C5H11CuN3O3 (P-1): calculated and measured properties

### Volume
| source | value | notes |
|---|---|---|
| expt. | 9.16 Å³/atom | 298 K, diffraction |
| r2SCAN+rVV10 | 8.33 Å³/atom | calculated |